First-principles data

Crystal, Space group, experiment, Functional, Volume [A^3/atom]
hexagonal LaHf₃N₄, "P6₃/mmc, #194", -, r²SCAN, 12.9
β-LiAl, "Fd3̄m, #227", -, r²SCAN, 15.9
orthorhombic MgGaAl, "Pnma, #62", -, r²SCAN, 18.3
orthorhombic HgCl₂, "Pnma, #62", volume 27.37 Å³/atom (diffraction), rev-vdW-DF2, 27.4
chalcopyrite ZnSiAs2, I-42d, -, r²SCAN+rVV10, 21.2
tetragonal RaCu₂O₂, "I4₁/amd, #141", -, r²SCAN, 17.5
HfMn6Ge6, P6/mmm, -, r²SCAN, 14.0
cubic In₃Se₄, "P4̄3m, #215", -, r²SCAN+rVV10, 30.4
triclinic Ta₆S, "P1̄, #2", volume 17.26 Å³/atom (diffraction), r²SCAN, 17.5
rhombohedral BaNi₂(AsO₄)₂, "R3̄, #148", volume 12.82 Å³/atom (diffraction), r²SCAN+U, 12.9
Ba3In2O5Cl2, I4/mmm, volume 18.64 Å³/atom (diffraction), r²SCAN+rVV10, 18.6
tetragonal Cs₃Sn₂I₇, "I4/mmm, #139", -, r²SCAN+rVV10, 49.2